## BeCdSe2 in Pna21
DFT (r2SCAN) results
relative permittivity ε_r (electronic contribution, averaged over directions): 6.078
polarization-averaged long-wavelength refractive index: 2.465

## Cd3Zn2Se3STe in Cm, +2% uniaxial strain along [010], other dimensions held
hybrid DFT (HSE06) results
frequency of the lowest Γ-point optical mode (negative values denote imaginary frequencies): 37.25 cm^-1

## Sc2BN3 in C2/m
hybrid DFT (HSE06) results
N(E) within ~0.4 eV of E_F: 0.092 states/eV per atom

## Sc4Zr2Al2ON in I4/mmm, constrained to the Sc4Zr2In2ON lattice
DFT (PBEsol) results
N(E) within ~0.2 eV of E_F: 0.674 states/eV per atom

## Mg2Zn2SnPbO8 in C2/m, constrained to the Mg2Zn2SnGeO8 lattice
SevenNet-l3i5 (machine-learned potential) results
remark: without LO-TO splitting
maximum zone-center phonon frequency (no LO-TO splitting): 648 cm^-1

## CaRhNiSn2 in I-4m2
DFT (r2SCAN) results
mass density: 6.941 g/cm³
⟨d_NN⟩: 2.720 Å
a: 4.320 Å
cell parameter along the c axis: 11.26 Å
mean Sn-site bond distance (CN = 5): 2.624 Å

## AcRhH6 in R-3m
hybrid DFT (HSE06) results
calculated band gap E_g: 3.20 eV

## Ti6HfSiC4 in P-6m2
hybrid DFT (HSE06) results
average volume per atom: 12.7 A^3/atom

## Y2O2Se (yttrium oxyselenide) in P-3m1, +2.4% equibiaxial strain in (0001)
DFT (r2SCAN) results
perpendicular strain ε_⊥ along the (0001) normal: -1.679 %

## SrIrZn in Imma
revTPSS results
remark: doubtful: it includes the strain energy of another functional's geometry
E_f: -0.17 eV per atom

## In2SbAlAs4 in R3m
PET-OMAD-S (machine-learned potential) results
incompressibility: 49 GPa

## Ba4Tl3InP4 in Cm
optPBE-vdW results
hole effective mass (harmonic mean over directions): 0.602 m0

## BaCaCuAl in R3m, on the lattice of BaCaCuGa
DFT (r2SCAN) results
phonon resistivity ρ_ph perpendicular to c at T = 300 K: 63.87 μΩ-cm
c-axis ρ_e-ph at 300 K: 94.98 μΩ-cm
λ_ep: 0.559
electronic mean free path at T = 300 K: 4.249 nm

## Y5LiS8 in I-4
hybrid DFT (HSE06) results
average volume per atom: 20.2 A^3/atom

## B2 iron monoaluminide
SevenNet-l3i5 (machine-learned potential) results
remark: without LO-TO splitting
maximum zone-center phonon frequency (no LO-TO splitting): 338 cm^-1

## RaSnCl6 in R-3
rev-vdW-DF2 results
remark: doubtful: it includes the strain energy of another functional's geometry
E_f: -1.72 eV per atom

## PbCd2ZnSe4 in Pm
hybrid DFT (HSE06) results
calculated band gap E_g: 1.31 eV

## La2Pd2PAsO2 in P4mm
SevenNet-0 (machine-learned potential) results
remark: doubtful: it relaxed to a cell whose proportions differ from the given one's by over 8%
average volume per atom: 19.0 A^3/atom

## CdSnTe2 in R-3m, constrained to the MgSnTe2 lattice
WC results
N(E) within ~0.2 eV of E_F: 0.291 states/eV per atom
Fermi velocity averaged over the Fermi surface: 6.451 10⁵ m/s

## Cu2ZnSnSe4 (CZTSe) in I-42m
PET-OMAD-S (machine-learned potential) results
frequency of the lowest Γ-point optical mode (negative values denote imaginary frequencies): 59.41 cm^-1

## Pb3SiGe8 in P1
DFT (PBEsol) results
average volume per atom: 26.6 A^3/atom

## NaLaTe2 in P-3m1
PBEsol+D3(BJ)+SOC results
remark: doubtful
CBM effective mass: 0.79 m0

## In2TeSSe in Cc
WC results
CBM effective mass: 0.21 m0

## CsK2ScP2O8 in P-3m1, +2.4% uniaxial strain along [11-20]
PET-OMAD-S (machine-learned potential) results
average volume per atom: 14.8 A^3/atom
experiment: unstrained CsK2ScP2O8 (P-3m1): volume = 14.72 Å³/atom (293 K, diffraction)